| crystal | space group | system | theory | remark | result | observed |
|---|---|---|---|---|---|---|
| MnV2 | I4/mmm | under biaxial strain of -0.5% in the (110) plane | PET-OMat-S (machine-learned potential) | without LO-TO splitting | top zone-centre optical mode 361 1/cm | - |
| AuLaPdTi2 | I4mm | - | MACE-MPA-0 (machine-learned potential) | - | min. optical phonon freq. at Γ (imag. as negative) 68.20 1/cm | - |
| As2Cd | I4_122 | uniaxial [110] strain of -2.25% | DFT (LDA) | - | strain energy E_s 2.633 meV atom⁻¹; uniaxial stress (+ tensile, − compressive) -1.522 GPa | - |
| RuV3 | Cmcm | - | DFT-PBEsol | - | formation energy -0.30 eV per atom | - |
| Au5Sc | P4/mmm | - | DFT-PBEsol | - | out-of-plane (c-axis) ρλ product 14.71 10⁻¹⁶ Ω m² | - |
| C38-type AlGeMn | - | uniaxial [001] strain of +1% | DFT-r2SCAN | - | net magnetization 0.79 μ_B/atom | unstrained AlGeMn (Cu2Sb type, P4/nmm): saturation moment per atom 0.567 μB (spontaneous moment) |
| Cs2FeGeTe4 | I-42m | - | DFT-r2SCAN | - | formation energy -0.61 eV per atom | - |
| CaCdO2 | R-3m | - | DFT-r2SCAN | - | harmonic average of the effective mass of holes over crystal directions 0.822 mₑ; Hill-averaged shear modulus G_H 60.04 GPa; E_VRH 156.2 GPa; single-crystal elastic constant C11 223.6 GPa; single-crystal elastic constant C12 92.19 GPa | - |
| KS | P6_3/mmc | - | PET-OMat-S (machine-learned potential) | without LO-TO splitting | top zone-centre optical mode 440 1/cm | - |
| BCoFe | Ima2 | - | DFT-HSE06 | - | calculated energy band gap 0.00 eV | - |
| GePdTi | F-43m | (110) biaxial strain, ε_∥ = +1.5%, ε_⊥ = 0 | vdW-DF-C09 | - | strain energy E_s 7.242 meV atom⁻¹; mean in-plane stress (negative in compression) 4.484 GPa | - |
| KRbS4Sc2 | P-6m2 | - | HLE17 | - | harmonic average of the effective mass of holes over crystal directions 0.726 mₑ | - |
| Al3As5BGa | R3m | - | DD-r²SCANH+SOC | - | calculated energy band gap 0.88 eV | - |
| AgF2Na | R-3m | - | DFT-r2SCAN | - | static dielectric constant κ 5.0 | - |
| PdV | Pmma | uniaxial strain ∥ [100]: +1.5%, transverse dimensions constant | optPBE-vdW | - | min. optical phonon freq. at Γ (imag. as negative) 37.49 1/cm | - |
| HfNb5 | C2/m | uniaxial strain ∥ [100]: -1.5%, transverse dimensions constant | PET-OMat-S (machine-learned potential) | without LO-TO splitting | top zone-centre optical mode 192 1/cm | - |
| H5KNa2Zn | Immm | under biaxial strain of -1% in the (001) plane | PBEsol+D3 | - | V/N 12.0 A^3/atom | - |
| AsB5N3P | Imm2 | under biaxial strain of +1.5% in the (100) plane | B3PW91 | - | calculated energy band gap 1.78 eV | - |
| GePd2S8Si | P-1 | - | HSE06+D3(BJ) | doubtful | m_e* 0.42 mₑ | - |
| CNRuW | Pmn2_1 | - | DFT-r2SCAN | - | density of states N(E) averaged over approximately E_F ± 0.2 eV 0.413 states/eV per atom | - |
| AlNb2O8Ti | C222 | - | DFT-r2SCAN | - | average distance from Al to its 6 nearest neighbors 1.932 Å | - |
| FeLa2O6Zn | R-3 | - | DFT-HSE06 | - | formation energy -2.49 eV per atom | - |
| Pd5Ti3 | P4/mmm | under biaxial strain of +1.6% in the (110) plane | BEEF-vdW | - | density of states N(E) averaged over approximately E_F ± 0.2 eV 0.859 states/eV per atom; strain energy E_s 6.408 meV atom⁻¹; mean in-plane stress (negative in compression) 4.020 GPa | - |
| CoAl3 | P63/mmc | - | DFT-HSE06 | - | calculated energy band gap 0.00 eV | - |
| Al2As2In3N3 | R3m | - | DFT-HSE06 | - | calculated energy band gap 0.00 eV | - |
| Ag2Zn2AlGaTe6 | P1 | - | BEEF-vdW | - | formation energy -0.35 eV per atom | - |
| YNi2B2C | I4/mmm | -2.4% biaxial strain in the (100) plane | DFT-r2SCAN | - | V/N 10.5 A^3/atom | - |
| Cl6Cs2InLi | P-3m1 | uniaxial [1-100] strain of +0.75% | DFT-PBEsol | - | V/N 28.2 A^3/atom | unstrained Cl6Cs2InLi (R-3m): volume 28.02 Å³/atom (diffraction) |
| Cd2Li2PSb | R3m | - | revPBE0 | - | calculated energy band gap 1.06 eV | - |
| Be2CdMgSe4 | I-4 | - | DFT-r2SCAN | doubtful: two programs disagree under PBEsol | harmonic average of the effective mass of holes over crystal directions 0.407 mₑ | - |
| Ti3S2Se4 | P-3m1 | - | r²SCAN+D3(BJ) | - | formation energy -1.40 eV per atom | - |
| A15 Fe | Pm-3n | +1.2% biaxial strain in the (001) plane | PBEsol+SOC | - | density of states N(E) averaged over approximately E_F ± 0.2 eV 1.156 states/eV per atom; largest absolute orbital contribution to an atom's magnetic moment 0.051 μ_B | - |